Ag3SbS2Se2 [P1] | r2SCAN meta-GGA | cell volume per atom: 25.7 A^3/atom
Ta$_{6}$FeRu [C2/m, monoclinic] | DFT (PBEsol) | cell volume per atom: 16.1 A^3/atom
Sr$_{4}$Ca$_{4}$Si$_{3}$Ge [I4mm, tetragonal] | optPBE-vdW | cell volume per atom: 31.4 A^3/atom
Sc$_{8}$AlInBi$_{2}$N$_{4}$ [Imm2, orthorhombic] | PET-OMAD-S (machine-learned potential) | cell volume per atom: 16.7 A^3/atom
Mg$_{4}$ZnS$_{4}$Te [Cm, monoclinic] | DFT (PBEsol) | cell volume per atom: 23.7 A^3/atom
BaMgAu2Zn [I-4m2] | DFT (PBEsol) | cell volume per atom: 23.1 A^3/atom
PdPt$_{2}$Pb$_{7}$ [Fmm2, orthorhombic] | DFT (PBEsol) | cell volume per atom: 24.7 A^3/atom
SrCa$_{5}$S$_{6}$ [C2/m, monoclinic] | r2SCAN meta-GGA | cell volume per atom: 23.9 A^3/atom
HfTiSiGeO8 [Imm2] | SCAN | cell volume per atom: 10.0 A^3/atom
Ba6Os2N6O [R-3] | SevenNet-0 (machine-learned potential) | cell volume per atom: 22.6 A^3/atom
Ta4Pt4SiGe3 [Pm] | DFT (PBEsol) | cell volume per atom: 15.5 A^3/atom
Hf3Al2 [P42/mnm] | PET-MAD-S 1.6 (machine-learned potential) | cell volume per atom: 19.5 A^3/atom
PbZrF$_{6}$ [Cmme, orthorhombic] | PET-OMat-S (machine-learned potential) | cell volume per atom: 14.7 A^3/atom
LiFe$_{3}$C [Pm-3m, cubic] | r2SCAN meta-GGA (remark: doubtful) | cell volume per atom: 11.5 A^3/atom
In$_{2}$AlGa$_{5}$Sb$_{2}$As$_{6}$ [Fmm2, orthorhombic] | HSE06 hybrid DFT | cell volume per atom: 25.8 A^3/atom
Zr$_{3}$TiNi$_{4}$In$_{2}$Sb$_{2}$ [C2, monoclinic] | HSE06 hybrid DFT | cell volume per atom: 18.4 A^3/atom
zircon-type ScVO$_{4}$ | HSE06 hybrid DFT | cell volume per atom: 11.7 A^3/atom [observed: volume = 11.72 Å³/atom (diffraction)]
Ge [I4/mmm, tetragonal] | r²SCAN-L | cell volume per atom: 19.3 A^3/atom [observed: Ge (Fd-3m): volume = 22.64 Å³/atom (298 K, diffraction)]
TiNiAl$_{6}$ [C2, monoclinic] | r2SCAN meta-GGA | cell volume per atom: 14.8 A^3/atom
TiHf$_{5}$Zr$_{3}$ [P-62m, hexagonal] | DFT (PBEsol) | cell volume per atom: 21.0 A^3/atom
CoRuP$_{2}$ [P2$_{1}$/m, monoclinic] | MACE-MPA-0 (machine-learned potential) | cell volume per atom: 12.7 A^3/atom
AlNb2W5 [Pm] | DFT (PBEsol) | cell volume per atom: 16.0 A^3/atom
Al$_{2}$BAs$_{3}$ [I-4m2, tetragonal] | r2SCAN meta-GGA | cell volume per atom: 19.7 A^3/atom
GdNdO$_{2}$ [R-3m, rhombohedral] | PET-OMat-S (machine-learned potential) | cell volume per atom: 15.6 A^3/atom